First-principles data

- HfPdSi (001) surface [Pnma], thickness t = 7.6 Å: DFT (PBE) mean distance to the closest neighbouring atom 2.576 Å, slab thickness between the outermost nuclei 6.142 Å, closest atom–atom distance 2.484 Å
- HfTa₂C₃ (001) surface [Immm], thickness t = 14.4 Å: DFT (PBEsol) calculated bandgap energy 0.00 eV
- Lu₂YN₃ (010) surface [Immm], thickness t = 7.2 Å: DFT (PBE) (remark: doubtful) calculated bandgap energy 0.21 eV
- A-type Sc₂O₃ (0001) surface, thickness t = 11.1 Å: PW91 calculated bandgap energy 3.89 eV; vs expt.: bulk Sc2O3 (Ia-3): band gap = 6.3 eV
- zinc-blende GaAs [F-43m], Te substituting for As, 1 in 16: DFT (PBEsol) (remark: doubtful: it includes the strain energy of another functional's geometry) energy of substitution 0.95 eV
- CoAlO3 [R-3], (10-11) surface, 7.9 Å film: DFT (PBEsol) (remark: doubtful: the gap is so narrow that the bands may be crossed or inverted) calculated bandgap energy 0.07 eV
- Ti3Sn [Cmcm], (001) surface, 4.7 Å film: PW91 WF 3.89 eV
- alpha-GeS, two-dimensional (2D) nanosheet, thickness of 2 layers: DFT-LDA VBM depth below vacuum 4.82 eV; vs expt.: GeS (orthorhombic layered, Pnma): ionisation energy = 5.74 eV (XPS)
- WReB (110) surface [Fmmm], thickness t = 8.1 Å: DFT (PBEsol) density of electronic states g(E) within roughly 0.2 eV on either side of the Fermi level 0.733 states/eV per atom
- AuAg₃ (11-20) surface [R-3m], thickness t = 8.8 Å: DFT (PBE) (remark: doubtful: the k-mesh, or the interpolation on it, may be too coarse) density of electronic states g(E) within roughly 0.2 eV on either side of the Fermi level 0.275 states/eV per atom
- MnNiAs2O6 [R3m]: DFT (PBEsol) (remark: doubtful: the cell and its end members may not have kept one structure) MnAsO₃–NiAsO₃ mixing energy (R3m endmembers as reference) -40.32 meV per atom
- Ti₃NbCN₃ [Cm]: WC density of electronic states g(E) within roughly 0.2 eV on either side of the Fermi level 0.374 states/eV per atom
- Sc₄InAl₂GaN₈ [P2/m], point defect Zn(Al), substituted fraction x = 1/4: DFT-LDA (remark: doubtful: it includes the strain energy of another functional's geometry) energy of substitution 3.49 eV
- PtPdSi₂ (100) surface [Pmn2₁], thickness t = 3.6 Å: DFT (PBE) surface energy 1.13 J m-2
- Al4P2SbAs [Pm]: DFT (PBEsol) mean atomic volume 23.1 A^3/atom
- MoPt2-type VNi₂ (010) surface, thickness t = 8.8 Å: r2SCAN meta-GGA (remark: doubtful: it includes the strain energy of another functional's geometry) surface energy 3.18 J m-2
- C [C2/m], point defect Hᵢ[0], 36-atom cell, μ_i = μ_i(pure element): rev-vdW-DF2 formation energy E_f 2.89 eV
- Ga₂SbBi (11-20) surface [R3m], thickness t = 6.7 Å: r2SCAN meta-GGA VBM depth below vacuum 4.50 eV
- GeSi₂C₂Sn [P3m1], point defect N(C) (next to 1 Si), 25% N doping: DFT (PBEsol) (remark: doubtful) density of electronic states g(E) within roughly 0.4 eV on either side of the Fermi level 0.138 states/eV per atom
- WGe₂SiO₈ [Cmm2], point defect Vac(O)[0] (site 2 of 4), 24-atom cell, μ_i = μ_i(pure element): r2SCAN meta-GGA formation energy E_f 4.66 eV
- In₂AsBi [P4mm], two-dimensional (2D) nanosheet, thickness of 2 layers: r²SCAN+D3(BJ) mean distance to the closest neighbouring atom 2.853 Å, vertical distance between the top and bottom atoms 8.816 Å, average layer spacing d_avg 5.255 Å
- CaBe2CS [P3m1]: PET-OMat-S (machine-learned potential) bulk modulus K 93 GPa
- MnS₂ (001) surface [Pa-3], thickness t = 5.4 Å: DFT (PBE) (remark: doubtful) density of electronic states g(E) within roughly 0.2 eV on either side of the Fermi level 0.142 states/eV per atom, electron spin polarization in an energy window around E_F -99.46 %
- TaPO₅ [P4/nmm]: DFT (PBE) D_calc 5.633 g/cm³, mean distance to the closest neighbouring atom 1.620 Å, length of lattice vector a 6.514 Å, unit cell dimension c 4.056 Å, mean shortest distance from Ta to any other atom 1.816 Å